Simulation summary

When CsTeSe3 [P21/c, no. 14] is calculated with HSE06, the calculated band gap is 1.30 eV.
We ran DD-RSH-CAM with spin-orbit coupling on HgIn2S4 (mercury indium sulfide) [Fd-3m, no. 227] and found that its calculated band gap is 1.67 eV. Experiment gives it a band gap of 1.64 eV (300 K, optical transmission).
We ran HSE06 on K3GeTe3 [C2/m, no. 12] and found that its calculated band gap is 1.95 eV.
We ran r²SCAN on IrTi15S32 [R3m, no. 160] and found that its calculated band gap is 0.00 eV.
When Hg2CuBS4 [I-4, no. 82] is calculated with an optimally tuned hybrid with spin-orbit coupling, the calculated band gap is 1.26 eV.
When Rb2Zn3S4 [Ibam] is calculated with HSE06, the calculated band gap is 3.92 eV.
When In2TeSe [P-6m2] is calculated with HSE06, the calculated band gap is 0.70 eV.
When Sn16HgMg15As16P16 [C2, no. 5] is calculated with HSEsol, the calculated band gap is 1.60 eV.
When In2SeS2 [I41md] is calculated with G0W0 with spin-orbit coupling, the calculated band gap is 3.16 eV.
When InMgF5 [C2/c, no. 15] is calculated with HSE06, the calculated band gap is 7.14 eV.
When ZrK2Te3 [P21/c, no. 14] is calculated with HSE06, the calculated band gap is 0.80 eV.
When langasite-type CNGS is calculated with r²SCAN, the calculated band gap is 4.18 eV.
We ran HSE06 on Ti5N4 [P-3m1, no. 164] and found that its calculated band gap is 0.00 eV.
When ScAl7N8 [Cm] is calculated with HSE06, the calculated band gap is 5.36 eV.
We ran r2SCAN+rVV10 on Ni3MnGe2 [P21/m, no. 11] and found that its calculated band gap is 0.00 eV.
We ran r2SCAN+rVV10 on In4GeBi4 [I4/m, no. 87] and found that its calculated band gap is 0.00 eV.
When WRu3In2 [Cmmm] is calculated with r²SCAN, the calculated band gap is 0.00 eV.
When zircon-type scandium arsenate is calculated with G0W0 with spin-orbit coupling, the calculated band gap is 6.88 eV.
When W2Y2O7 [R3m, no. 160] is calculated with HSE06, the calculated band gap is 0.15 eV.
When Ba2SbH [R-3m, no. 166] is calculated with HSE06, the calculated band gap is 1.81 eV.
We ran DD-RSH-CAM with spin-orbit coupling on BaAs2S4 [Cc, no. 9] and found that its calculated band gap is 3.30 eV.
When Zn2SrO3 [Pmn21, no. 31] is calculated with r²SCAN, the calculated band gap is 2.07 eV.
We ran HSE06 on KSnC2O4F [P21/c, no. 14] and found that its calculated band gap is 3.69 eV.
When B16TeSe15 [Cm] is calculated with DD-RSH-CAM with spin-orbit coupling, the calculated band gap is 2.90 eV.